Computed values

At the revPBE+D3(BJ) level, In2PAs in R3m (remark: doubtful: it includes the strain energy of another functional's geometry) shows a formation energy of -0.12 eV per atom.
According to r²SCAN, Ti₂NbCo₈Cu in No. 25 has a longest distance from Co to its first shell of neighbours of 2.739 Å.
According to rVV10, SnCdSeTe in No. 160 has a density of 6.306 g/cm³, a mean distance to the nearest neighbour of 3.005 Å, a lattice constant a of 4.353 Å, a lattice constant c of 21.07 Å and a mean distance from the Cd site to its 6 nearest neighbours of 3.009 Å.
At the PBEsol level, ordered Sc₂CTe₀.₅Se₀.₅ in No. 160 shows a density of 3.929 g/cm³, a mean distance to the nearest neighbour of 2.264 Å, a lattice constant a of 3.779 Å, a lattice constant c of 84.17 Å and a mean distance from the Sc site to its first shell of neighbours of 2.206 Å.
According to SevenNet-0 (machine-learned potential), HfMoNi in Imma has a volume of 16.1 Å³ per atom.
According to MACE-MPA-0 (machine-learned potential), ZnMn2Te4 in Fd-3m has a volume of 27.9 Å³ per atom.
According to PET-MAD-S 1.6 (machine-learned potential), ordered AgTa₀.₅Nb₀.₅O₃ in No. 146 ((0001) in-plane biaxial strain of +1.2%) has a volume of 12.3 Å³ per atom.
At the PBE level, Y2InGa3N6 in P31m shows a calculated band gap of 1.00 eV.
At the PET-OMAD-S (machine-learned potential) level, ordered Sc₀.₇₅Al₀.₂₅N in No. 166 (+2% uniaxial deformation along [112̄0], cell otherwise fixed) shows an energy relative to the unstrained cell of 5.351 meV/atom and a uniaxial stress, positive in tension of 7.937 GPa.
According to PBEsol, Sr2BiTaO6 in P4/mmm has a volume of 15.2 Å³ per atom.
According to AM05, AlBN₂ in No. 156 (under 16 GPa pressure) (remark: without LO-TO splitting) has a highest zone-center phonon of 1074 cm⁻¹.
At the rev-vdW-DF2 level, ordered Mo₀.₅W₀.₅S₂ in No. 187 ((0001) in-plane biaxial strain of -0.8%) shows a lattice constant a of 3.143 Å, a lattice constant c of 12.40 Å, a density of 6.385 g/cm³, a mean distance to the nearest neighbour of 2.408 Å, a shortest distance from W to its first shell of neighbours of 2.411 Å and a longest distance from W to its first shell of neighbours of 2.411 Å.
As measured, CdSe (P63mc) has a band gap of 1.7 eV (bulk). According to mBJ, wurtzite CdSe has a calculated smallest direct gap of 1.916 eV.
At the PET-OMat-S (machine-learned potential) level, LiScSTe in No. 25 ((001) in-plane biaxial strain of -1%) shows a lowest optical phonon at the zone centre (negative if imaginary) of 79.88 cm⁻¹.
According to PBEsol, Sr₂MnFeO₆ in No. 123 ((001)-plane biaxial strain: +1.5%, cell clamped out of plane) has a mean distance to the nearest neighbour of 2.068 Å, a shortest distance from O to its first shell of neighbours of 1.889 Å and a longest distance from O to its first shell of neighbours of 1.925 Å.
At the PBEsol level, HfSi₃O₈ in No. 42 (under 6 GPa pressure) shows a volume of 19.3 Å³ per atom.
At the PBEsol level, HfTeO4 in Cmmm shows a volume of 13.3 Å³ per atom.
In the lab, WO3 (P21/c) shows a volume of 13.24 Å³/atom (diffraction). According to PBEsol, WO₃ in No. 221 has a volume of 13.8 Å³ per atom.
According to PBEsol, ordered Ge₂.₅Si₀.₅N₄ in No. 6 ((100) in-plane biaxial strain of +2%) has an electron effective mass of 0.27 electron masses.
According to HSE06@PBE, PbZrO₃ in No. 38 has a calculated band gap of 3.66 eV.
At the PBEsol level, Hg2SeTe in P-4m2 (+5.4% shear strain between [110] and [001]) (remark: without LO-TO splitting) shows a highest zone-center phonon of 151 cm⁻¹.
According to PET-OMAD-S (machine-learned potential), HfSnO₄ in No. 65 (uniaxially strained by -2.4% along [100]) has a volume of 12.1 Å³ per atom.
When Cu2S (P43212) is measured, the volume is 15.02 Å³/atom (diffraction). At the PBEsol+D3(BJ) level, antifluorite Cu₂S shows a volume of 13.2 Å³ per atom.
According to PBEsol, Tl2PdCl4 in P4/mmm has a formation energy of -0.82 eV per atom.